First-principles data

We ran r²SCAN+D3(BJ) on AlLuCl6 in #5 (remark: without LO-TO splitting) and found that its highest-frequency Γ mode without LO–TO splitting is 363 cm-1.
When AlTiO3 in #148 (biaxially strained by +1% in the (0001) plane, cell otherwise fixed) is calculated with MACE-MPA-0 (machine-learned potential) (remark: without LO-TO splitting), the highest-frequency Γ mode without LO–TO splitting is 670 cm-1.
When SrBaGe4Sb4 in #10 is calculated with r²SCAN+rVV10 (remark: without LO-TO splitting), the highest-frequency Γ mode without LO–TO splitting is 176 cm-1.
When Ga5N3Sb2 in #160 is calculated with PET-OMat-S (machine-learned potential) (remark: without LO-TO splitting), the highest-frequency Γ mode without LO–TO splitting is 647 cm-1.
We ran HSE on LaAg2 in I4/mmm (remark: without LO-TO splitting) and found that its highest-frequency Γ mode without LO–TO splitting is 134 cm-1.
When unstrained PbO2 (P42/mnm) is measured, the highest zone-centre phonon is 653 cm⁻¹ (Raman). We ran GGA-PBEsol on PbO2 in I4/m (-3% uniaxial strain along [110]) (remark: without LO-TO splitting) and found that its highest-frequency Γ mode without LO–TO splitting is 604 cm-1.
When SnCuLa3Se7 in #173 (biaxially strained by +2.4% in the (0001) plane, cell otherwise fixed) is calculated with GGA-PBEsol (remark: without LO-TO splitting), the highest-frequency Γ mode without LO–TO splitting is 252 cm-1.
When InAl2P3 in I-4m2 (+3% uniaxial strain along [001]) is calculated with GGA-PBEsol (remark: without LO-TO splitting), the highest-frequency Γ mode without LO–TO splitting is 431 cm-1.
We ran PET-OMAD-S (machine-learned potential) on Rh2TaMg in #123 (remark: without LO-TO splitting) and found that its highest-frequency Γ mode without LO–TO splitting is 286 cm-1.
We ran PET-OMat-S (machine-learned potential) on AlCr2B in #194 (remark: without LO-TO splitting) and found that its highest-frequency Γ mode without LO–TO splitting is 690 cm-1.
We ran GGA-PBEsol on ZnCoSr2O2Se2 in #156 (remark: not the ground state; doubtful: the cells may be in different spin or electronic states, so their differences needn't come from the stated change; without LO-TO splitting) and found that its highest-frequency Γ mode without LO–TO splitting is 619 cm-1.
We ran HSE on SnTi2 in #194 (remark: without LO-TO splitting) and found that its highest-frequency Γ mode without LO–TO splitting is 294 cm-1.
As measured, unstrained BaSbO3 (breathing-distorted cubic perovskite, Fm-3m) has a highest zone-centre phonon of 672 cm⁻¹ (powder, Raman scattering). When BaSbO3 in #148 (-1.5% biaxial strain parallel to (11-20)) is calculated with SevenNet-0 (machine-learned potential) (remark: without LO-TO splitting), the highest-frequency Γ mode without LO–TO splitting is 447 cm-1.
We ran EAM (force field) on MoW3 in Immm (-2% biaxial strain in the (010) plane) (remark: without LO-TO splitting) and found that its highest-frequency Γ mode without LO–TO splitting is 279 cm-1.
We ran GGA-PBEsol on Ga2In3AsSb4 in #160 (-1.5% [0001] uniaxial strain) (remark: without LO-TO splitting) and found that its highest-frequency Γ mode without LO–TO splitting is 239 cm-1.
We ran rVV10 on ZrTeHBr in #160 (using the ZrTeHI cell parameters) (remark: without LO-TO splitting) and found that its highest-frequency Γ mode without LO–TO splitting is 889 cm-1.